We ran HSE06 on monoclinic Pd₂InF₈ in C2/m, #12 and found that its calculated band gap is 0.00 eV.
When cubic PtNi₃Al₄ in Im3̄m, #229 is calculated with HSE06, the calculated band gap is 0.00 eV.
We ran optB88-vdW on rhombohedral Sc₆CoO₁₂ in R3̄, #148 and found that its calculated band gap is 0.00 eV.
We ran LDA (VWN) on cubic silicon tetrafluoride (SiF₄) in I4̄3m, #217 (at 6 GPa) and found that its calculated band gap is 7.77 eV.
When orthorhombic Hg₂MgTe₃ in Imm2, #44 is calculated with PBEsol+D3(BJ), the calculated band gap is 0.27 eV.
We ran HSE06 on half-Heusler YPdSb in F4̄3m, #216 (-3.6% biaxial strain in the (001) plane, other dimensions held) and found that its calculated band gap is 0.39 eV.
We ran r2SCAN on tetragonal HfFeGa₅ in P4/mmm, #123 (-3.6% uniaxial strain along [100], other dimensions held) and found that its calculated band gap is 0.00 eV.
We ran HSE06 on tetragonal CsLiZnSe₂ in I4̄m2, #119 and found that its calculated band gap is 2.99 eV.
When trigonal PdAuCoSn₂ in P3m1, #156 is calculated with HSE06, the calculated band gap is 0.00 eV.
When cubic Ti₇InN₂ in Fm3̄m, #225 is calculated with HSE06, the calculated band gap is 0.00 eV.
When hexagonal molybdenum ditelluride (+2% uniaxial strain along [0001], other dimensions held) is calculated with rVV10, the calculated band gap is 0.76 eV. As measured, unstrained MoTe2 (2H, P63/mmc) has a band gap of 0.88 eV (300 K, infrared measurement at ambient conditions).
We ran PBEsol on cubic TiFeCoSi in F4̄3m, #216 (on the lattice of CrFeCoSi) and found that its calculated band gap is 0.00 eV.